Calculated properties

orthorhombic Er4CuS3 (Cmmm, orthorhombic) by DFT-r2SCAN => density 8.30 g cm⁻³, signed distance to the hull of all other phases (positive above) 37 meV/atom, N(EF) 0.57 per eV per atom
tetragonal SrH(OH) (P4/nmm, tetragonal) by DFT-r2SCAN => computed band gap Eg 3.62 eV
Ca6ZrO8 (Fm-3m) by evGW0 from r2SCAN => minimum direct band gap (evGW0) 7.22 eV
fluoborite (Mg3(BO3)F3) by diffusion Monte Carlo on cohesion (with LDA's fixed nodes) => diffusion Monte Carlo cohesive energy 5.55 eV/atom
CuCdGaS3 (Cm) by HSE06, with r2SCAN's spin-orbit correction => computed band gap Eg in the photovoltaic cell 1.46 eV
monoclinic Bi2CoMnO6 (C2/c, monoclinic) by PBEsol+DMFT at 600 K, paramagnetic => maximum instantaneous local moment along a single axis (DMFT) 3.16 Bohr magnetons, maximum persistent local moment μ_loc (one Cartesian component, paramagnetic DMFT) 2.98 Bohr magnetons, DMFT band gap in the paramagnetic phase 2.25 eV
Rb2AsCl5 (I4mm), (301) surface by r2SCAN+rVV10 => surface energy 0.21 J m⁻²
cubic AuBe (P2_13, cubic) by DFT-r2SCAN => volume 12.9 Å3/atom [observed: volume 12.71 Å³/atom (diffraction)]